Simulation summary

1. Au2Pd2AgNi (space group P3m1): MACE-MPA-0 (machine-learned potential) lowest optical phonon at the zone centre (negative if imaginary) 47.66 cm⁻¹
2. B8P6SbAs (space group Amm2): PBEsol mean electron mass 0.30 m_e
3. CdMg4S3Se2 (space group R3m): PBEsol energy of formation -1.20 eV/atom
4. 2H-tantalum(IV) telluride (space group P63/mmc): r2SCAN+D3(BJ) density of states within about 0.2 eV of the Fermi level 0.889 states/eV per atom, energy relative to the octahedral (1T) structure -5.87 meV/atom
5. HfRb2Cl4Br2 (space group C2/m): PBEsol energy of formation -1.96 eV/atom
6. ZnNi4Sc (space group F-43m): SevenNet-l3i5 (machine-learned potential) longitudinal speed of sound in a polycrystal 5.615 km/s, transverse speed of sound in a polycrystal 2.700 km/s, elastic Debye temperature 385.9 K
7. In2Ca3O6 (space group I4/mmm): r2SCAN volume 14.6 Å³/atom
8. GaCd2LiTe4 (space group I-4): LDA bulk modulus 39 GPa
9. Na3NbSe2Te2 (space group Fmm2): HISS computed band gap 1.70 eV
10. Al3Co2Nb3 (space group P-62m): r2SCAN+rVV10 net moment 0.28 μB/atom
11. Ni3Pt4Pd (space group I4/mmm), (110) biaxial strain, ε = +1%: PET-OMat-S (machine-learned potential) energy relative to the unstrained cell 2.818 meV/atom, mean in-plane stress, positive in tension 3.219 GPa
12. Li2RbBrCl2 (space group Immm): PBEsol elastic Debye temperature 228.6 K
13. Zr4Fe2Pt2SbAs3 (space group C2): r2SCAN shortest distance from As to its first shell of neighbours 2.525 Å, longest distance from As to its first shell of neighbours 3.293 Å
14. Ta4CoAl3 (space group Cm): r2SCAN density 11.03 g/cm³, mean distance to the nearest neighbour 2.730 Å, lattice constant a 9.692 Å, lattice constant b 3.591 Å, lattice constant c 8.462 Å, β of the conventional cell 118.0 °
15. SrSnO3 (space group Imma), -1% biaxial strain in the (100) plane: HSE06 lattice constant a 5.757 Å, lattice constant b 7.970 Å, lattice constant c 5.699 Å, density 6.460 g/cm³, mean distance to the nearest neighbour 2.130 Å, shortest distance from O to its first shell of neighbours 2.037 Å; vs experimental value: unstrained SrSnO3 (perovskite, Pnma): density = 6.434 g/cm³ (from unit-cell volume)
16. Zn4CdS3Se2 (space group I-4m2): DD-r2SCANH computed band gap 2.86 eV
17. Co3Ti3GeSi2 (space group P-6), uniaxially strained by +3% along [0001]: TPSS density of states within about 0.2 eV of the Fermi level 0.668 states/eV per atom
18. Hg3CdS2TeSe (space group Imm2), Imm2 ordered phase, 100% dissimilar pairs: Stillinger-Weber (force field) transverse speed of sound in a polycrystal 1.737 km/s, elastic Debye temperature 191.3 K
19. Ag3CoSr4 (space group R-3m): PBEsol (remark: not the ground state) elastic constant C13 19.74 GPa, elastic constant C33 58.08 GPa, elastic constant C44 16.24 GPa, largest spin moment on one atom 0.958 μB, Poisson's ratio (Hill average) 0.280, longitudinal speed of sound in a polycrystal 3.102 km/s
20. Cr2VTiN4 (space group Pmmm): PET-OMat-S (machine-learned potential) (remark: without LO-TO splitting) top optical phonon 585 cm-1
21. thallous oxide (Tl2O) (space group R-3m): HSE06+D3(BJ) computed smallest direct gap 1.199 eV
22. rhombohedral BFO (space group R3c): HSE06 volume 12.6 Å³/atom; vs experimental value: volume = 12.46 Å³/atom (298 K, diffraction)
23. LuBaTe2Br (space group P4/mmm): r2SCAN mean electron mass 0.27 m_e
24. 15R-zinc(II) sulfide (space group R3m), uniaxially strained by +0.75% along [0001]: PBEsol computed band gap 2.10 eV; vs experimental value: unstrained ZnS (phase not stated): band gap = 3.67 eV
25. Ti2TaHfO8 (space group C2/m), (001) biaxial strain, ε = +1.5%: CHGNet 0.3.0 (machine-learned potential) energy relative to the unstrained cell 3.177 meV/atom, mean in-plane stress, positive in tension 2.946 GPa
26. RuNi5Si6 (space group Pmm2): PET-OMat-S (machine-learned potential) (remark: doubtful: it relaxed to a cell whose proportions differ from the given one's by over 8%; without LO-TO splitting) top optical phonon 413 cm-1
27. Pt2Mo-type Ni2V (space group Immm), (001) biaxial strain, ε = +2.4%: vdW-DF3-opt1 density of states within about 0.2 eV of the Fermi level 0.926 states/eV per atom, mean Fermi velocity 3.329 10⁵ m/s
28. Sr2Ir4InGe3 (space group P-4m2): mBEEF density of states within about 0.2 eV of the Fermi level 0.432 states/eV per atom
29. Ag2Ba2Te2Se (space group C2/m): r2SCAN hole mass (harmonic mean over directions) 0.415 m_e
30. AlNiMn6 (space group Pm-3): r2SCAN density of states within about 0.2 eV of the Fermi level 0.604 states/eV per atom, spin polarisation near the Fermi level -41.96 %, largest spin moment on one atom 3.688 μB
31. 1T-platinum(IV) sulfide (space group P-3m1): r2SCAN+D3(BJ) elastic constant C33 25.52 GPa, elastic constant C44 26.79 GPa, Poisson's ratio (Hill average) 0.211
32. TiHfCSi (space group Pm): r2SCAN density of states within about 0.2 eV of the Fermi level 0.351 states/eV per atom